{"formula": "AgCuAl6", "sg": "P4/mmm, tetragonal", "xc": "DFT (PBEsol)", "remark": "without LO-TO splitting", "highest Γ-point phonon frequency [cm⁻¹]": 318}
{"formula": "CsNbS3", "sg": "Amm2, orthorhombic", "xc": "r2SCAN meta-GGA", "remark": "doubtful: it relaxed to a cell whose proportions differ from the given one's by over 8%", "E_f [eV/atom]": -1.27}
{"formula": "AlPS3Se", "sg": "P1, triclinic", "xc": "DFT-LDA", "remark": "doubtful: it includes the strain energy of another functional's geometry", "E_f [eV/atom]": -0.57}
{"formula": "silver fluoride", "sg": "P6_3/mmc, hexagonal", "case": "+2.4% biaxial strain in the (0001) plane", "xc": "HSE06 hybrid DFT", "remark": "doubtful: it relaxed to a cell whose proportions differ from the given one's by over 8%; without LO-TO splitting", "highest Γ-point phonon frequency [cm⁻¹]": 312}
{"formula": "VPtGa", "sg": "F-43m, cubic", "xc": "B1WC", "theoretical bandgap [eV]": 1.10}
{"formula": "Ru4Ni2Al3Ga3", "sg": "I4/mmm", "xc": "DFT (PBEsol)", "mean atomic volume [Å³ per atom]": 12.8}
{"formula": "Al4SnO8", "sg": "C2/m, monoclinic", "xc": "DFT (PBEsol)", "hole effective mass (harmonic mean over directions) [m₀]": 3.646, "Hill-averaged shear modulus GH [GPa]": 87.31, "VRH-averaged elastic modulus E [GPa]": 223.2, "Poisson's ratio (Voigt–Reuss–Hill average)": 0.278, "polycrystalline longitudinal sound velocity [km/s]": 8.162}
{"formula": "AuMg3Zn2", "sg": "Amm2, orthorhombic", "xc": "DFT (PBEsol)", "mean atomic volume [Å³ per atom]": 17.1}
{"formula": "Al3B2P3Sb2", "sg": "R3m, rhombohedral", "xc": "MACE-MPA-0 (machine-learned potential)", "mean atomic volume [Å³ per atom]": 19.9}
{"formula": "L12 Pt3Ag", "sg": "Pm-3m", "case": "+1.6% biaxial strain in the (001) plane", "xc": "SevenNet-l3i5 (machine-learned potential)", "mean atomic volume [Å³ per atom]": 16.2, "lab value": "unstrained Pt3Ag (Pm-3m): volume 14.83 Å³/atom (diffraction)"}
{"formula": "silicon carbide", "sg": "P4_2/mnm, tetragonal", "case": "-0.8% biaxial strain in the (001) plane", "xc": "GFN1-xTB (tight binding)", "E_strained − E_unstrained [meV per atom]": 1.839, "average in-plane stress (σxx + σyy)/2 (tensile > 0) [GPa]": -3.111}
{"formula": "Sc2RuCo", "sg": "Fm-3m, cubic", "xc": "TPSS", "mean atomic volume [Å³ per atom]": 15.6}